Simulation summary

- diamond cubic tin, external pressure of 3 GPa: DFT-PBE bulk modulus 50 GPa; vs lab value: Sn (diamond cubic (alpha), Fd-3m) at ambient pressure: bulk modulus 43 GPa